crystal & symmetry & system & theory & remark & result & expt. \\
\hline
Ba2SrCu3As3 & R32 & +1% uniaxial strain along [11-20] & r2SCAN & - & DOS within ~0.4 eV of E$_F$ 0.212 states/eV per atom; ΔE vs. the undeformed cell 0.798 meV per atom; uniaxial stress σ (positive in tension) 1.106 GPa & - \\
Be6CdHgSe8 & F-43m & on the lattice of Be6CdHgS8 & r²SCAN-L & - & calculated lowest direct band-gap energy E$_{dir}$ 2.364 eV & - \\
Zr$_8$Co$_3$Cu & C222 & - & r2SCAN & - & DOS within ~0.4 eV of E$_F$ 1.139 states/eV per atom & - \\
Zr$_3$VC$_3$N & R3m & - & PBEsol & - & volume 11 Å³ per atom & - \\
AuSbS$_2$ & Pnma & at a pressure of 3 GPa & M08-HX & - & strong-absorption edge at α = 10 × 10⁴ cm⁻¹ 4.406 eV; reflectance R at λ = 589 nm 24.66 %; optical constant n at 589 nm 2.973; imaginary refractive index (589 nm) 0.000; optical constant n at 193 nm 2.902; imaginary refractive index (193 nm) 2.432 & - \\
Pd$_5$NiSi$_6$ & C2/m & - & BEEF-vdW & doubtful: it includes the strain energy of another functional's geometry & formation energy -0.2 eV atom⁻¹ & - \\
TaNiGe & P$\bar{6}$2m & - & LDA (VWN) & doubtful: it includes the strain energy of another functional's geometry & structural energy difference relative to the Pnma form 85.27 meV per atom & - \\
CoPd5 & Amm2 & - & HSE06 & - & calculated E$_{gap}$ 0.0 eV & - \\
D03 Fe$_3$Si & - & uniaxial strain ∥ [111]: -4.5% & MN15-L & - & calculated E$_{gap}$ 0.0 eV & unstrained Fe3Si (Fm-3m): band gap 0 eV (metallic, no gap) \\
AsS & P63mc & - & HSE06+D3(BJ) & - & DOS within ~0.2 eV of E$_F$ 0.703 states/eV per atom; average Fermi velocity 4.352 10⁵ m/s & - \\
SnSe$_2$ & Pbcn & - & r2SCAN & - & density ρ 5.140 g/cm3; mean distance to the closest neighbouring atom 2.602 angstrom; lattice parameter along the a axis 5.285 angstrom; cell length b 8.371 angstrom; c lattice constant 8.082 angstrom; average nearest-neighbor distance at the 6-coordinate Sn site 3.034 angstrom & SnSe2 (trigonal, P-3m1): density 6.01 g/cm³ \\
PbGe$_3$Si$_{14}$C$_2$ & Pm & under biaxial strain of +1% in the (100) plane & HSE06 & - & calculated E$_{gap}$ 0.2 eV & - \\
NiAs-type TiTe & - & at a pressure of 3 GPa & r2SCAN & - & volume 21 Å³ per atom & TiTe (P63/mmc) at ambient pressure: volume 20.34 Å³/atom (diffraction) \\
Al5NAs2Sb2 & Cm & at 1 GPa & MS-B86bl & - & DOS within ~0.2 eV of E$_F$ 0.071 states/eV per atom & - \\
WMoC & Pca2$_1$ & uniaxial strain ∥ [001]: -1.6% & vdW-DF2 & - & DOS within ~0.4 eV of E$_F$ 0.552 states/eV per atom & - \\
Ag$_4$Sb & C2/m & - & PET-MAD-S 1.6 (machine-learned potential) & - & volume 19 Å³ per atom & - \\
K2NiPbO4 & P2/m & spins ferromagnetic & GAM & - & magnetic moment 0.2 Bohr magnetons per atom & - \\
Mo$_2$Ga$_2$C & P6$_3$/mmc & uniaxial strain ∥ [0001]: +1.6% & HSE06 & - & calculated E$_{gap}$ 0.0 eV & unstrained Mo2Ga2C (P63/mmc): band gap 0 eV (metallic, no gap) \\
Zr$_2$PdCu & P4/mmm & uniaxial strain ∥ [110]: +1% & PET-OMAD-S (machine-learned potential) & doubtful: it relaxed to a cell whose proportions differ from the given one's by over 8% & ΔE vs. the undeformed cell 0.362 meV per atom; uniaxial stress σ (positive in tension) 0.713 GPa & - \\
In$_3$GaTe$_4$ & - & ultrathin sheet, uniaxial Δa/a$_0$ = +1.5%, with a the shortest lattice vector & r2SCAN & - & in-plane lateral strain -0.395 % & - \\
SrInAlS$_4$ & P4/nbm & - & r2SCAN & - & volume 26 Å³ per atom & - \\
Hf$_2$Zr$_2$TiO$_{10}$ & R3m & - & PBEsol & - & volume 10 Å³ per atom & - \\
CrNi$_2$In & Pm$\bar{3}$m & constrained to the CrNi$_2$Al lattice & PBEsol+DMFT & - & largest paramagnetic-state d-shell local moment at long times 2.807 μ_B; largest instantaneous d-shell moment m$_{inst}$ 3.214 μ_B & - \\
FeSbO$_4$ & I4$_1$md & under biaxial strain of -1.2% in the (001) plane & HSE06 & - & volume 11 Å³ per atom & - \\